DFT results

Task: estimate the DFT (PBEsol) result for SnWO<sub>5</sub> (space group Cm, no. 8).
Answer: elastic Debye temperature 422.5 K

Task: estimate the PET-OMat-S (machine-learned potential) result for Al<sub>8</sub>N<sub>5</sub>P<sub>3</sub> (space group P3m1, no. 156).
Answer: lowest optical phonon at the zone centre (negative if imaginary) 41.78 cm⁻¹

Q: What does DFT-LDA give for Sn2Ge5Si5 (space group P3m1) (remark: without LO-TO splitting)?
A: The highest zone-center phonon is 475 cm-1.

Q: What does HSEsol give for In5GaPAs5 (space group P3m1)?
A: The calculated smallest direct gap is 0.250 eV.

Task: estimate the DFT-LDA result for NiAs-type CrSb (space group P63/mmc) (at 5 GPa).
Answer: volume 17.7 Å³/atom
Measurements on CrSb (P63/mmc) at ambient pressure find a volume of 19.88 Å³/atom (diffraction).

Q: What does SevenNet-l3i5 (machine-learned potential) give for chromium(III) nitride (CrN) (space group I4/mmm, no. 139) (+0.5% biaxial strain in the (001) plane)?
A: The volume is 9.0 Å³/atom.
Experiment gives unstrained CrN (Fm-3m) a volume of 8.92 Å³/atom (diffraction).

Task: estimate the DFT (PBEsol) result for tetragonal MgTiCo6C2 (space group P4/mmm) (uniaxial strain ε = -2% along [100]).
Answer: uniaxial stress, positive in tension -8.454 GPa

Q: What does DFT (r2SCAN) give for KScZr<sub>2</sub>O<sub>6</sub> (space group Amm2, no. 38) (remark: doubtful: it includes the strain energy of another functional's geometry)?
A: The formation energy is -3.30 eV/atom.

Task: estimate the PET-OMAD-S (machine-learned potential) result for ScNbSe<sub>3</sub> (space group R-3, no. 148).
Answer: volume 21.6 Å³/atom

Task: estimate the DFT-LDA result for Pb4SnS5 (space group Immm) (+4.5% shear strain between [100] and [001]).
Answer: calculated band gap 0.00 eV
In experiments on unstrained Pb0.8Sn0.2S (alloy, Pnma), the band gap is 1.22 eV (295 K, diffuse reflectance).

Q: What does rev-vdW-DF2 give for ZnGeO<sub>2</sub> (space group Cmc2<sub>1</sub>, no. 36)?
A: The hole mass (harmonic mean over directions) is 0.696 m_e.

Q: What does PBE+U give for K3GdP2O8 (space group P21/m)?
A: The formation energy is -2.98 eV/atom.

Q: What does DFT (PBEsol) give for GeSi<sub>5</sub>N<sub>8</sub> (space group Pm, no. 6) (-1.5% biaxial strain in the (010) plane)?
A: The volume is 10.5 Å³/atom.

Q: What does DFT-LDA give for boron monophosphide (BP) (space group P-6m2, no. 187) (started as WC type)?
A: The density of states within about 0.2 eV of the Fermi level is 0.297 states/eV per atom and the mean Fermi velocity is 15.09 10⁵ m/s.

Task: estimate the PET-OMat-S (machine-learned potential) result for Mn<sub>2</sub>SnS<sub>4</sub> (space group Cmmm, no. 65) (-1.2% biaxial strain in the (001) plane).
Answer: volume 19.8 Å³/atom

Q: What does DFT (PBE) give for Mo<sub>2</sub>O<sub>3</sub>S<sub>3</sub> (space group C2/m, no. 12)?
A: The density of states within about 0.2 eV of the Fermi level is 0.340 states/eV per atom.

Q: What does PBE+U give for bismuth chromite (BiCrO<sub>3</sub>) (space group R32, no. 155) (-2% uniaxial strain along [0001])?
A: The magnetic moment is 0.60 μB/atom.
Measurements on unstrained BiCrO3 (C2/c) find a saturation moment per atom of 0.01 μB (in a saturating field, approximate weak net moment of antiferromagnet, below 120 K).

Q: What does optB86b-vdW give for 2H-germanium (-2.4% biaxial strain in the (10-10) plane)?
A: The volume is 23.1 Å³/atom.
In experiments on unstrained Ge (Fd-3m), the volume is 22.63 Å³/atom (diffraction).

Task: estimate the MACE-MPA-0 (machine-learned potential) result for Al4BiAs2Sb (space group R3m).
Answer: lowest optical phonon at the zone centre (negative if imaginary) 37.92 cm⁻¹

Q: What does DFT-LDA give for Sr<sub>3</sub>ZrTi<sub>2</sub>O<sub>9</sub> (space group P-3m1, no. 164)?
A: The formation energy is -3.59 eV/atom.

Q: What does DFT (PBEsol) give for zirconium titanate (ZrTiO<sub>4</sub>) (space group I-4m2, no. 119) (+2.4% uniaxial strain along [110])?
A: The energy relative to the unstrained cell is 3.028 meV/atom and the uniaxial stress, positive in tension is 3.294 GPa.

Task: estimate the DFT-LDA result for wurtzite cadmium(II) selenide (space group P6<sub>3</sub>mc, no. 186).
Answer: volume 27.3 Å³/atom
In the lab, it shows a volume of 28.05 Å³/atom (diffraction).

Task: estimate the DFT (PBEsol) result for WMoO<sub>6</sub> (space group Amm2, no. 38) (+3.6% shear strain between [100] and [010]) (remark: doubtful).
Answer: mean distance to the nearest neighbour 1.796 Å, shortest distance from W to its first shell of neighbours 1.793 Å and longest distance from W to its first shell of neighbours 2.101 Å

Q: What does PBE+D3(BJ) give for orthorhombic tridymite (SiO2) (space group C2221) (remark: doubtful)?
A: The hole mass (harmonic mean over directions) is 2.418 m_e.

Task: estimate the DFT-LDA result for Zr<sub>6</sub>CN<sub>3</sub> (space group R3, no. 146) (+2.25% uniaxial strain along [0001], other dimensions held).
Answer: density of states within about 0.2 eV of the Fermi level 0.636 states/eV per atom

Q: What does MACE-MPA-0+D3(BJ) (machine-learned potential) give for cesium hexabromoselenate(IV) (Cs<sub>2</sub>SeBr<sub>6</sub>) (space group Fm-3m, no. 225) (+2.4% uniaxial strain along [111])?
A: The volume is 35.5 Å³/atom.

Task: estimate the MACE-MPA-0+D3(BJ) (machine-learned potential) result for BaCuF<sub>4</sub> (space group Cmc2<sub>1</sub>, no. 36) (+1.5% biaxial strain in the (001) plane).
Answer: energy relative to the unstrained cell 1.320 meV/atom and mean in-plane stress, positive in tension 0.922 GPa

Q: What does MACE-MPA-0 (machine-learned potential) give for indium orthotantalate (InTaO<sub>4</sub>) (space group P-4m2, no. 115)?
A: The volume is 11.6 Å³/atom.
Experimentally, InTaO4 (P2/c) has a volume of 11.98 Å³/atom (diffraction).

Task: estimate the PBE0@PBE result for Cs2Zn2Cl3Br3 (space group P-6m2).
Answer: calculated band gap 5.51 eV

Task: estimate the MACE-MPA-0 (machine-learned potential) result for MgSnO3 (space group R3c).
Answer: energy relative to the R-3 order with 25% unlike pairs 10.79 meV/atom

Task: estimate the DFT (r2SCAN) result for SbTaC<sub>2</sub> (space group P6<sub>3</sub>mc, no. 186).
Answer: volume 19.7 Å³/atom

Q: What does DFT (PBEsol) give for YFe<sub>4</sub>Al<sub>8</sub> (space group I4/mmm, no. 139)?
A: The density of states within about 0.4 eV of the Fermi level is 0.571 states/eV per atom, the spin polarisation near the Fermi level is -26.70 % and the largest spin moment on one atom is 1.367 μB.